Calculated properties

LDA gives cubic FeSr₃O (Pm3̄m) a volume of 24.4 Å³/atom.
PBEsol+U predicts that tetragonal GaAg₃Ca (I4mm) has a volume of 20.3 Å³/atom.
LAK predicts that tetragonal Ir₂Zr₂Ca (I4/mmm) (+3% biaxial strain in the (001) plane) has a volume of 23.7 Å³/atom.
r2SCAN gives cubic SnCo₂Y (Fm3̄m) a volume of 16.6 Å³/atom.
HSE06 gives tetragonal WTiGeSi₃ (P4mm) a volume of 14.0 Å³/atom.
HSE06 gives trigonal IrCuK₂H₆ (P3̄m1) (+1% biaxial strain in the (0001) plane) a volume of 14.5 Å³/atom.
PET-OMAD-S+D3(BJ) (machine-learned potential) predicts that trigonal Zn₂MgO₃ (P3m1) has a volume of 11.6 Å³/atom.
r2SCAN+SOC gives double perovskite TlAgCs₂Cl₆ a volume of 29.8 Å³/atom.
MS-PBEl predicts that monoclinic GaTa₂B (Cm) has a volume of 14.8 Å³/atom.
HSE06 predicts that orthorhombic InPt₂Y₂ (Immm) has a volume of 21.9 Å³/atom.
PET-MAD-S 1.6 (machine-learned potential) predicts that rhombohedral Pb₃CdS₃Se (R3m) has a volume of 25.6 Å³/atom.
vdW-DF predicts that hexagonal In₂AuPtTi₂ (P6̄m2) has a volume of 19.3 Å³/atom.
r2SCAN gives tetragonal NaRb₅S₂Te (P4/mmm) a volume of 49.9 Å³/atom.
PBEsol predicts that rhombohedral ordered In₀.₂₅Ga₀.₂₅Al₀.₅N (R3m) (-3.6% biaxial strain in the (0001) plane) has a volume of 11.2 Å³/atom.
PET-OMat-S (machine-learned potential) gives monoclinic SnPb₂MgS₄ (P2/m) a volume of 24.3 Å³/atom.
optB86b-vdW gives Sr2CuO4 (I4/mmm) a volume of 13.1 Å³/atom.
PET-MAD-S 1.6 (machine-learned potential) predicts that trigonal Bi₃Sb₂Se (P3̄m1) has a volume of 30.7 Å³/atom.
EAM (force field) gives TaNiCu4 (F-43m) a volume of 12.6 Å³/atom.
OFR2 gives tetragonal Cu₂PdCoN (P4/mmm) a volume of 11.1 Å³/atom.
LDA predicts that A15 PtTi₃ (at 3 GPa) has a volume of 14.8 Å³/atom. As measured, PtTi3 (Pm-3n) at ambient pressure has a volume of 15.91 Å³/atom (diffraction).
PBEsol predicts that cubic GaIrTiSr (F4̄3m) has a volume of 17.5 Å³/atom.
HSE06 predicts that rhombohedral Sn₃C₃Pb₂ (R3m) has a volume of 21.9 Å³/atom.
PBEsol gives orthorhombic CuRuWNb (Pmm2) a volume of 14.5 Å³/atom.
vdW-DF-C09 predicts that Hg5SSe4 (I4/mmm) has a volume of 21.9 Å³/atom.